With phonons alone in r2SCAN, at 300 K, we obtain for Sc3SeS2 (P63/mmc) (spin-orbit: if heavy) an electron-phonon resistivity ρ_e-ph at T = 300 K of 56.31 μΩ cm and a r2SCAN electron mean free path at 300 K, including any spin-orbit correction of 2.7 nm.

With phonons alone in PBEsol, with the spins held in order, at 300 K, we obtain for the Fe-Ni compound Fe5Ni2 (I4/mmm, no. 139) an electron-phonon resistivity ρ_e-ph at T = 300 K of 5.91 μΩ cm and an electron mean free path due to electron-phonon scattering at 300 K of 24.4 nm.

With phonons alone in PBEsol, with the spins held in order, at 300 K, we obtain for MgCoZn (P-4m2) an electron-phonon resistivity ρ_e-ph at T = 300 K of 16.89 μΩ cm and an electron mean free path due to electron-phonon scattering at 300 K of 14.5 nm.

With the Boltzmann equation for a metal (on r2SCAN's electron-phonon coupling, with PBEsol's spin-orbit correction), we obtain for ordered Hf0.25Zr0.75N (P-3m1, no. 164) (spin-orbit: if heavy) an electron-phonon resistivity ρ_e-ph at T = 300 K of 31.96 μΩ cm, a phonon-limited resistivity at 300 K along the most conductive direction (r2SCAN, with any spin-orbit correction) of 19.22 μΩ cm, a resistivity anisotropy ρ_max/ρ_min (r2SCAN, with any spin-orbit correction) of 2.49, a r2SCAN electron mean free path at 300 K, including any spin-orbit correction of 21.4 nm, a r2SCAN Drude scattering time τ of electrons at 300 K, including any SOC correction of 37.3 fs and a r2SCAN resistivity of a square wire of width 8 nm at 300 K, including any spin-orbit correction of 43.2 μΩ cm.

With phonons alone in r2SCAN, at 300 K, we obtain for Sc2AsS (I41/amd, no. 141) (spin-orbit: if heavy) an electron-phonon resistivity ρ_e-ph at T = 300 K of 18.95 μΩ cm and a r2SCAN electron mean free path at 300 K, including any spin-orbit correction of 7.8 nm.

Calculations on the Sc-Hf-Mo compound ScHfMo4 (F-43m, no. 216) (spin-orbit: if heavy) with the Boltzmann equation for a metal (on r2SCAN's electron-phonon coupling, with PBEsol's spin-orbit correction) yield an electron-phonon resistivity ρ_e-ph at T = 300 K of 18.72 μΩ cm, a phonon-limited resistivity at 300 K along the most conductive direction (r2SCAN, with any spin-orbit correction) of 18.72 μΩ cm, a resistivity anisotropy ρ_max/ρ_min (r2SCAN, with any spin-orbit correction) of 1.00, a r2SCAN electron mean free path at 300 K, including any spin-orbit correction of 6.1 nm, a r2SCAN Drude scattering time τ of electrons at 300 K, including any SOC correction of 10.3 fs and a r2SCAN resistivity of a square wire of width 8 nm at 300 K, including any spin-orbit correction of 32.2 μΩ cm.

With phonons alone in PBEsol, with the spins held in order, at 300 K, we obtain for Fe5B2 (Cmmm) an electron-phonon resistivity ρ_e-ph at T = 300 K of 16.92 μΩ cm and an electron mean free path due to electron-phonon scattering at 300 K of 8.3 nm.

With the Boltzmann equation for a metal (on r2SCAN's electron-phonon coupling, with PBEsol's spin-orbit correction), we obtain for the Ti-Re-Al compound Ti5Re4Al (P4/m, no. 83) (spin-orbit: if heavy) an electron-phonon resistivity ρ_e-ph at T = 300 K of 39.48 μΩ cm, a phonon-limited resistivity at 300 K along the most conductive direction (r2SCAN, with any spin-orbit correction) of 21.04 μΩ cm, a resistivity anisotropy ρ_max/ρ_min (r2SCAN, with any spin-orbit correction) of 3.34, a r2SCAN electron mean free path at 300 K, including any spin-orbit correction of 4.1 nm, a r2SCAN Drude scattering time τ of electrons at 300 K, including any SOC correction of 11.4 fs and a r2SCAN resistivity of a square wire of width 8 nm at 300 K, including any spin-orbit correction of 27.8 μΩ cm.

Calculations on the Ti-Tc-Bi compound TiTc2Bi (Fm-3m, no. 225) (spin-orbit: if heavy) with the Boltzmann equation for a metal (on r2SCAN's electron-phonon coupling, with PBEsol's spin-orbit correction) yield an electron-phonon resistivity ρ_e-ph at T = 300 K of 16.13 μΩ cm, a phonon-limited resistivity at 300 K along the most conductive direction (r2SCAN, with any spin-orbit correction) of 16.13 μΩ cm, a resistivity anisotropy ρ_max/ρ_min (r2SCAN, with any spin-orbit correction) of 1.00, a r2SCAN electron mean free path at 300 K, including any spin-orbit correction of 8.5 nm, a r2SCAN Drude scattering time τ of electrons at 300 K, including any SOC correction of 19.0 fs and a r2SCAN resistivity of a square wire of width 8 nm at 300 K, including any spin-orbit correction of 29.2 μΩ cm.

Calculations on Nb3Mo2Ru (P-3m1) (spin-orbit: if heavy) with phonons alone in r2SCAN, at 300 K yield an electron-phonon resistivity ρ_e-ph at T = 300 K of 10.16 μΩ cm and a r2SCAN electron mean free path at 300 K, including any spin-orbit correction of 10.7 nm.

With phonons alone in PBEsol, with the spins held in order, at 300 K, we obtain for MnNi2 (Immm) an electron-phonon resistivity ρ_e-ph at T = 300 K of 18.52 μΩ cm and an electron mean free path due to electron-phonon scattering at 300 K of 7.7 nm.

With the Boltzmann equation for a metal (on r2SCAN's electron-phonon coupling, with PBEsol's spin-orbit correction), we obtain for the Pa-Sc-Pd compound PaSc3Pd12 (Im-3m, no. 229) (spin-orbit: if heavy) an electron-phonon resistivity ρ_e-ph at T = 300 K of 14.65 μΩ cm, a phonon-limited resistivity at 300 K along the most conductive direction (r2SCAN, with any spin-orbit correction) of 14.65 μΩ cm, a resistivity anisotropy ρ_max/ρ_min (r2SCAN, with any spin-orbit correction) of 1.00, a r2SCAN electron mean free path at 300 K, including any spin-orbit correction of 40.8 nm, a r2SCAN Drude scattering time τ of electrons at 300 K, including any SOC correction of 85.8 fs and a r2SCAN resistivity of a square wire of width 8 nm at 300 K, including any spin-orbit correction of 51.8 μΩ cm.

With the Boltzmann equation for a metal (on r2SCAN's electron-phonon coupling, with PBEsol's spin-orbit correction), we obtain for the Sc-Hf compound ScHf3 (Cmcm, no. 63) (spin-orbit: if heavy) an electron-phonon resistivity ρ_e-ph at T = 300 K of 41.22 μΩ cm, a phonon-limited resistivity at 300 K along the most conductive direction (r2SCAN, with any spin-orbit correction) of 36.96 μΩ cm, a resistivity anisotropy ρ_max/ρ_min (r2SCAN, with any spin-orbit correction) of 1.19, a r2SCAN electron mean free path at 300 K, including any spin-orbit correction of 4.7 nm, a r2SCAN Drude scattering time τ of electrons at 300 K, including any SOC correction of 11.4 fs and a r2SCAN resistivity of a square wire of width 8 nm at 300 K, including any spin-orbit correction of 53.4 μΩ cm.

Calculations on the lanthanum ruthenium carbide LaRu2C2 (I4/mmm, no. 139) (spin-orbit: if heavy) with phonons alone in r2SCAN, at 300 K yield an electron-phonon resistivity ρ_e-ph at T = 300 K of 40.64 μΩ cm and a r2SCAN electron mean free path at 300 K, including any spin-orbit correction of 4.0 nm.

With the Boltzmann equation for a metal (on r2SCAN's electron-phonon coupling, with PBEsol's spin-orbit correction), we obtain for TaRhGa (P63/mmc) (spin-orbit: if heavy) an electron-phonon resistivity ρ_e-ph at T = 300 K of 26.55 μΩ cm, a phonon-limited resistivity at 300 K along the most conductive direction (r2SCAN, with any spin-orbit correction) of 16.07 μΩ cm, a resistivity anisotropy ρ_max/ρ_min (r2SCAN, with any spin-orbit correction) of 2.45, a r2SCAN electron mean free path at 300 K, including any spin-orbit correction of 4.5 nm, a r2SCAN Drude scattering time τ of electrons at 300 K, including any SOC correction of 6.4 fs and a r2SCAN resistivity of a square wire of width 8 nm at 300 K, including any spin-orbit correction of 18.9 μΩ cm.

With phonons alone in r2SCAN, at 300 K, we obtain for Sc3Zr2N4 (C2/m) (spin-orbit: if heavy) an electron-phonon resistivity ρ_e-ph at T = 300 K of 23.26 μΩ cm and a r2SCAN electron mean free path at 300 K, including any spin-orbit correction of 7.8 nm.

Calculations on V2AlC MAX phase (P63/mmc, no. 194) (spin-orbit: if heavy) with phonons alone in r2SCAN, at 300 K yield an electron-phonon resistivity ρ_e-ph at T = 300 K of 18.59 μΩ cm and a r2SCAN electron mean free path at 300 K, including any spin-orbit correction of 7.0 nm. Measurements on V2AlC (P63/mmc) find a resistivity of 25 μΩ cm (300 K).

Calculations on the hafnium zirconium carbide HfZr2C2 (C2/m, no. 12) (spin-orbit: if heavy) with the Boltzmann equation for a metal (on r2SCAN's electron-phonon coupling, with PBEsol's spin-orbit correction) yield an electron-phonon resistivity ρ_e-ph at T = 300 K of 22.36 μΩ cm, a phonon-limited resistivity at 300 K along the most conductive direction (r2SCAN, with any spin-orbit correction) of 18.35 μΩ cm, a resistivity anisotropy ρ_max/ρ_min (r2SCAN, with any spin-orbit correction) of 1.74, a r2SCAN electron mean free path at 300 K, including any spin-orbit correction of 8.6 nm, a r2SCAN Drude scattering time τ of electrons at 300 K, including any SOC correction of 17.4 fs and a r2SCAN resistivity of a square wire of width 8 nm at 300 K, including any spin-orbit correction of 34.7 μΩ cm.

With phonons alone in r2SCAN, at 300 K, we obtain for the zinc indium sulfide ZnIn5S8 (F-43m, no. 216) (spin-orbit: if heavy) an electron-phonon resistivity ρ_e-ph at T = 300 K of 72.28 μΩ cm and a r2SCAN electron mean free path at 300 K, including any spin-orbit correction of 5.2 nm.

With phonons alone in r2SCAN, at 300 K, we obtain for the Y-Zn-Al compound YZn11Al (Imm2, no. 44) (spin-orbit: if heavy) an electron-phonon resistivity ρ_e-ph at T = 300 K of 11.48 μΩ cm and a r2SCAN electron mean free path at 300 K, including any spin-orbit correction of 13.7 nm.

Calculations on the Sc-Os-Zn compound Sc5OsZn4 (R-3m, no. 166) (spin-orbit: if heavy) with the Boltzmann equation for a metal (on r2SCAN's electron-phonon coupling, with PBEsol's spin-orbit correction) yield an electron-phonon resistivity ρ_e-ph at T = 300 K of 29.42 μΩ cm, a phonon-limited resistivity at 300 K along the most conductive direction (r2SCAN, with any spin-orbit correction) of 28.57 μΩ cm, a resistivity anisotropy ρ_max/ρ_min (r2SCAN, with any spin-orbit correction) of 1.09, an electron mean free path at 300 K of 5.6 nm, a r2SCAN Drude scattering time τ of electrons at 300 K, including any SOC correction of 12.7 fs and a r2SCAN resistivity of a square wire of width 8 nm at 300 K, including any spin-orbit correction of 48.8 μΩ cm.

With phonons alone in r2SCAN, at 300 K, we obtain for the Cu-Al compound Cu2Al3 (P-3m1, no. 164) (spin-orbit: if heavy) an electron-phonon resistivity ρ_e-ph at T = 300 K of 6.58 μΩ cm and a r2SCAN electron mean free path at 300 K, including any spin-orbit correction of 22.4 nm.

With phonons alone in r2SCAN, at 300 K, we obtain for YZr2N3 (P-3m1) (spin-orbit: if heavy) an electron-phonon resistivity ρ_e-ph at T = 300 K of 19.12 μΩ cm and a r2SCAN electron mean free path at 300 K, including any spin-orbit correction of 6.5 nm.